Calculated properties

## trigonal C5 Si4 Zr1 (P3m1)
SCAN+rVV10 results
volume: 11 Å³ per atom

## tetragonal Fe7 Ga1 (I4/mmm), (110) plane strained biaxially by +1.5%
MACE-MPA-0 (machine-learned potential) results
volume: 12 Å³ per atom

## orthorhombic N3 Ta1 Ti2 (Amm2)
r2SCAN results
volume: 10 Å³ per atom

## rhombohedral Al1 Ga1 Sb5 Y3 (R3m)
PET-OMAD-S (machine-learned potential) results
volume: 35 Å³ per atom

## tetragonal Ga1 Ge1 La1 Pt2 (I4mm)
LDA results
volume: 19 Å³ per atom

## orthorhombic Ag1 Ge1 N1 O1 (Pmmn)
PBEsol results
volume: 12 Å³ per atom

## ScW (P4/nmm)
HSE12s results
volume: 20 Å³ per atom

## Au2Al2Se3S (P1)
PBEsol results
volume: 21 Å³ per atom

## HfTiSi2 (Amm2)
PBEsol results
volume: 16 Å³ per atom

## MgZnS2 (I-42d), at 4 GPa
MACE-MPA-0 (machine-learned potential) results
volume: 20 Å³ per atom

## trigonal Ba3 O9 Sr1 Ta2 (P-3m1)
r2SCAN+D3(BJ)-ATM results
volume: 15 Å³ per atom
measured: Ba3 O9 Sr1 Ta2 (P63/mmc): volume = 16.34 Å³/atom (diffraction)

## monoclinic O8 Se1 Te3 (C2)
optB86b-vdW results
volume: 14 Å³ per atom
measured: O8 Se1 Te3 (P-1): volume = 14.64 Å³/atom (diffraction)

## TaVGa2 (Amm2), +0.8% biaxial strain in the (001) plane
MS-PBEl results
volume: 15 Å³ per atom

## CuAu-type In0.5Ga0.5As, uniaxial [001] strain of +2%
MS2 results
volume: 25 Å³ per atom

## trigonal C4 Si1 Ta2 W1 (P3m1), (0001) plane strained biaxially by +1.6%
HSE06 results
volume: 13 Å³ per atom

## ScTa2Ru3 (P4/mmm)
r2SCAN results
volume: 16 Å³ per atom